compound, space group, theory, remark, result, experimental value
Ti3Pt, Pm-3m, PBEsol, -, mean atomic volume 15.7 A^3/atom, Ti3Pt (Pm-3n): volume = 15.91 Å³/atom (diffraction)
Rb2GeBr2I2, I4/mmm, PET-OMat-S (machine-learned potential), without LO-TO splitting, highest Γ-point phonon frequency 89 cm^-1, -